| Crystal | Symmetry | Case | measured | Theory | Remark | Result |
|---|---|---|---|---|---|---|
| PtSiS | #29 | - | - | r2SCAN+rVV10 | - | volume 16.2 Å^3/atom |
| CuPd₄O₅ | #6 | - | - | r2SCAN | - | magnetization M 0.00 μB per atom |
| CuBS₂ | #21 | - | - | PBEsol | - | magnetization M 0.00 μB per atom |
| Cu2ZnTe3 | Imm2 | - | - | r2SCAN+rVV10 | - | B0 60 GPa |
| Sb₈Te₉ | #166 | - | - | r2SCAN+rVV10 | - | calculated density 6.37 g cm⁻³; E_hull (compound itself excluded from the hull) -2 meV per atom; cohesion energy 2.76 eV atom⁻¹; total DOS at the Fermi energy 0.01 per eV per atom |
| Cs₃BP₂ | #71 | - | Cs3BP2 (phase not stated): density 3.548 g/cm³ (single crystal, calculated from X-ray cell) | r2SCAN+rVV10 | - | calculated density 3.57 g cm⁻³; E_hull (compound itself excluded from the hull) 19 meV per atom; cohesion energy 3.20 eV atom⁻¹ |
| Tl₂TeO₆ | #149 | - | - | r2SCAN | - | volume 13.4 Å^3/atom |
| TiVO₄ | #7 | - | - | r2SCAN+U | - | magnetization M 0.17 μB per atom |
| ThHO | #216 | - | - | PBE | - | calculated density 9.55 g cm⁻³; E_hull (compound itself excluded from the hull) 144 meV per atom; cohesion energy 5.93 eV atom⁻¹; total DOS at the Fermi energy 0.64 per eV per atom |
| PbFCl-type LaOCl | - | - | density 5.41 g/cm³ | r2SCAN+D4 | - | calculated density 5.42 g cm⁻³; E_hull (compound itself excluded from the hull) -215 meV per atom |
| EuSiF₆ | #166 | gap: HSE06, wavelength: 589, thickness: 500 | - | an independent-particle absorption spectrum (r2SCAN, shifted to HSE06's gap) | - | Abbe number 69.5 |
| GdScAl₂ | #225 | - | - | r2SCAN | - | B0 70 GPa |
| Zr₂Br₃Cl | #6 | - | - | HSE06 | - | computed bandgap 0.59 eV |
| Bi₂O₂(TeO₃) | #36 | - | Bi2O2(TeO3) (Aem2): band gap 3.21 eV | HSE06 | - | computed smallest valence-to-conduction band separation at the same k-point 3.73 eV |
| K₂PdF₆ | #164 | - | - | r2SCAN+rVV10 | - | calculated density 3.94 g cm⁻³; E_hull (compound itself excluded from the hull) -121 meV per atom; cohesion energy 3.66 eV atom⁻¹ |
| TaV2B4P | P-6m2 | - | - | r2SCAN | - | volume 9.6 Å^3/atom |
| Sr₂FeO₄ | #64 | double counting: following, kelvin: 600 | - | PBEsol+DMFT at 600 K | - | magnetic-ion share of the DOS at whichever edge of that gap has the smaller share 0.0 % |
| Na2AgSbBr6 | C2/m | - | - | HSE06 | - | computed bandgap 3.16 eV |
| PrGa | #63 | - | - | r2SCAN | 4f moments left out; the magnetic order is undecided | magnetization M 0.12 μB per atom |
| Be₂MnI₆ | #12 | - | - | r2SCAN+U+rVV10 | - | largest site-resolved magnetic moment 4.60 Bohr magnetons; saturation magnetisation μ_0M_s 0.00 T; E(lowest non-FM order) − E(FM) -1 meV per magnetic atom |
| AgBaTeF | P4/nmm | - | - | r2SCAN+rVV10 | - | volume 24.5 Å^3/atom |
| Li₂RuF₆ | #136 | - | - | r2SCAN | - | formation energy per atom -2.57 eV atom⁻¹ |
| CuHgO₂ | #14 | - | - | r2SCAN+rVV10 | - | volume 12.7 Å^3/atom |
| Cs₂Li₂ZrTe₄ | #132 | - | - | PBE | - | magnetization M 0.00 μB per atom |